Computed values

Formula, Symmetry, System, Theory, Volume [Å³ per atom], measured
CoPS, Pca21, -, DFT (PBEsol), 12.7, -
Ba2 La1 O6 Rh1, "C2/m, monoclinic", -, DFT (r2SCAN), 15.6, -
Bi4 In1 Se7, "P-3m1, trigonal", +1% biaxial strain in the (0001) plane, r2SCAN+rVV10, 28.6, -
Au1 In1 Se3 Zn1, "Cm, monoclinic", P1 order with 57% unlike pairs, PET-OMAD-S (machine-learned potential), 25.2, -
Mg4 O5 Sn1, "I4/mmm, tetragonal", -, MACE-MPA-0 (machine-learned potential), 11.6, -
Hg3 Pb1 S4, "P-43m, cubic", -, DFT (PBEsol), 27.6, -
palmierite-type barium orthovanadate, -, -, DFT (r2SCAN), 15.9, volume = 15.79 Å³/atom (diffraction)
Fe2 O1 Y1, "Imma, orthorhombic", -, DFT (PBEsol), 13.8, -
Cu1 O3 Rh1, "C2/m, monoclinic", -, DFT (PBEsol), 10.8, -
AlP2N3, P-3m1, -, rev-vdW-DF2, 12.4, -
Pt1 Ru2 W1, "Amm2, orthorhombic", -1% biaxial strain in the (001) plane, PET-OMat-S (machine-learned potential), 14.6, -
Cu1 Li1 Mn4 Pt2, "C222, orthorhombic", -, DFT (r2SCAN), 13.9, -